DFT results

| Compound | Space group | System | Method | Remark | Result | measured |
|---|---|---|---|---|---|---|
| In2ScTiO6 | I4/m | lattice fixed to that of La2ScTiO6 | GGA-PBE | - | DOS at E_F 0.261 states/eV per atom | - |
| Bi2Sb2Se3TeS2 | - | ultrathin sheet | GGA-PBE | - | cell parameter a 4.111 Å; cell length b 7.125 Å; average distance from each atom to its closest neighbor 2.827 Å; separation of the outermost nuclei along the surface normal 7.248 Å | - |
| BaCaW2O8 | I-4 | biaxial ε_∥ = -1.5%, (001) plane | GGA-PBEsol | - | cell parameter a 5.364 Å; lattice parameter c 12.09 Å; ρ_calc 6.425 g/cm³; average distance from each atom to its closest neighbor 1.917 Å; shortest center-to-vertex distance in the W coordination polyhedron 1.782 Å; longest W–neighbour distance in the first coordination sphere 1.786 Å | - |
| YGe2NbO8 | I-4 | +1% uniaxial strain along [100] | GGA-PBEsol | - | strain energy E_s 0.790 meV/atom; axial stress under uniaxial loading (tensile positive) 2.642 GPa | - |
| CaNiC2O6 | R-3 | - | PBE+U | - | highest spin magnetic moment among all atomic sites 1.810 μB | - |
| Sr2TaVO7 | Cmcm | - | r²SCAN | - | highest spin magnetic moment among all atomic sites 0.000 μB | - |
| Ag2CuSn | P3m1 | - | PET-OMat-S (machine-learned potential) | - | C44 11.00 GPa; VRH Poisson's ratio 0.439; longitudinal sound speed in the polycrystalline material 3.153 km/s; polycrystalline transverse sound velocity 1.039 km/s; Θ_D (elastic) 132.9 K | - |
| NaAg4Bi2 | R-3m | - | GGA-PBE | - | mean atomic volume 23.4 Å3/atom | - |
| BaSrHf2O6 | Fm-3m | - | GGA-PBE | - | mean atomic volume 14.7 Å3/atom | - |
| Ag3Ga4 | Amm2 | - | PET-MAD-S 1.6 (machine-learned potential) | - | ΔH_f 0.08 eV atom⁻¹ | - |
| HfTe2 | P-3m1 | - | LDA | - | near-Fermi-level density of states (DOS, window half-width ≈ 0.2 eV) 0.311 states/eV per atom; mean carrier speed at the Fermi energy 5.563 10⁵ m/s | - |
| CsAuBr2Cl | Cm | biaxial ε_∥ = -1%, (100) plane | GGA-PBEsol | doubtful: the gap is so narrow that the bands may be inverted | CBM effective mass 0.08 m0 | - |
| Sc6CoTe2 | P-62m | uniaxial strain ε = -1% along [0001] | PET-MAD-S 1.6 (machine-learned potential) | - | mean atomic volume 21.5 Å3/atom | - |
| BiS2 | C2/m | -1% biaxial strain in the (001) plane | PBE+D3(BJ) | - | strain energy E_s 1.896 meV/atom; mean biaxial stress (tension positive) -1.266 GPa | - |
| cubic ZrN | - | uniaxial strain ε = -0.8% along [110] | rev-vdW-DF2 | without LO-TO splitting | ω_max(Γ) 500 cm^-1 | - |
| ZnHfF6 | Fm-3m | biaxial ε_∥ = -1.2%, (110) plane | GGA-PBE | - | strain energy E_s 1.881 meV/atom; mean biaxial stress (tension positive) -1.504 GPa | - |
| WCu | R-3m | - | PET-OMat-S (machine-learned potential) | - | mean atomic volume 14.4 Å3/atom | - |
| V2STe2 | P-6m2 | spins ferromagnetic | optB86b-vdW | - | magnetic moment per atom 0.24 μB/atom | - |
| LaBiFe2O6 | R3 | biaxial ε_∥ = -4.5%, (11-20) plane | GGA-PBE | - | calculated minimum direct band gap 0.493 eV | unstrained LaBiFe2O6 (orthorhombic perovskite, Pnma): band gap = 2.17 eV (ceramic, UV-Vis-NIR diffuse reflectance) |
| HfTa3Si4 | Pmm2 | - | PET-MAD-S 1.6 (machine-learned potential) | doubtful: it relaxed to a cell whose proportions differ from the given one's by over 8% | ΔH_f -0.30 eV atom⁻¹ | - |
| AlB2As3 | P-3m1 | - | PBE+D3(BJ) | - | near-Fermi-level density of states (DOS, window half-width ≈ 0.4 eV) 0.347 states/eV per atom | - |
| Na2Ag3Cl5 | C2/m | (100) biaxial strain, ε_∥ = -3%, ε_⊥ = 0 | GGA-PBEsol | - | average distance from each atom to its closest neighbor 2.679 Å; shortest center-to-vertex distance in the Na coordination polyhedron 2.697 Å; longest Na–neighbour distance in the first coordination sphere 2.759 Å | - |
| Al5C3As | P63mc | - | PET-MAD-S 1.6 (machine-learned potential) | - | wavenumber of the lowest-lying optical phonon at the Brillouin zone centre (negative if imaginary) 41.94 cm^-1 | - |
| TiO2-II | - | - | vdW-DF-C09 | - | mean atomic volume 10.2 Å3/atom | TiO2 (P42/mnm): volume = 10.41 Å³/atom (diffraction) |